Calculated properties

Task: estimate the PET-OMat-S (machine-learned potential) result for TiNiSi (P63mc).
Answer: bulk modulus 162 GPa

Q: What does HSE06 give for Ca2IrCdC (P4/mmm)?
A: The bulk modulus is 78 GPa.

Task: estimate the PET-OMAD-S (machine-learned potential) result for trigonal barium silicide (P-3m1) (under 1 GPa).
Answer: bulk modulus 56 GPa
In the lab, BaSi2 (Pnma) shows a bulk modulus of 27.94 GPa (powder, high-pressure X-ray diffraction).

Q: What does PET-OMat-S (machine-learned potential) give for ZrPt2 (I4/mmm)?
A: The bulk modulus is 180 GPa.

Q: What does PBEsol give for TlK4CuO2S (P4/mmm)?
A: The bulk modulus is 29 GPa.

Q: What does PET-OMAD-S+D3(BJ) (machine-learned potential) give for AgCuCdGeS4 (I-4)?
A: The bulk modulus is 78 GPa.

Task: estimate the PBEsol result for ordered Pd4Te0.5S0.5 (P-4).
Answer: bulk modulus 167 GPa

Q: What does PET-OMAD-S (machine-learned potential) give for B2 RuGa (Pm-3m)?
A: The bulk modulus is 206 GPa.

Task: estimate the PBEsol result for ordered Ga0.8Al0.2P (Imm2).
Answer: bulk modulus 85 GPa

Q: What does BLYP+D4 give for Be2Zn2STe3 (Pmm2)?
A: The bulk modulus is 60 GPa.

Q: What does PET-OMat-S (machine-learned potential) give for TaB3 (C2/m)?
A: The bulk modulus is 212 GPa.

Task: estimate the PBEsol result for HfRhPt (P63/mmc).
Answer: bulk modulus 226 GPa

Q: What does HSE12 give for CrRh (P4/mmm)?
A: The bulk modulus is 302 GPa.

Q: What does HSE06 give for ZnLuGaSe2STe (P1)?
A: The bulk modulus is 26 GPa.

Task: estimate the GFN1-xTB (tight binding) result for CTiV (P-3m1) (2 + 2 superlattice).
Answer: bulk modulus 162 GPa

Q: What does PET-OMAD-S (machine-learned potential) give for RbK3S2 (P-4m2)?
A: The bulk modulus is 19 GPa.

Task: estimate the PBEsol result for K3Ag3BiP (R3m).
Answer: bulk modulus 24 GPa

Task: estimate the PBEsol result for MgInGaTe2S2 (P1).
Answer: bulk modulus 31 GPa

Task: estimate the PBEsol result for MgZn3SeS2Te (Amm2).
Answer: bulk modulus 61 GPa

Task: estimate the PBEsol result for ordered Zr0.25Ti0.75S2 (P1).
Answer: bulk modulus 79 GPa

Q: What does PBEsol give for CaCuSi3 (I4mm)?
A: The bulk modulus is 92 GPa.

Task: estimate the EAM (force field) result for Ta5Mo2 (I4/mmm).
Answer: bulk modulus 205 GPa

Q: What does PBEsol give for BaRh3Ga2 (P6/mmm)?
A: The bulk modulus is 130 GPa.

Task: estimate the PBEsol result for strontium hexafluorozirconate (SrZrF6) (Fm-3m).
Answer: bulk modulus 51 GPa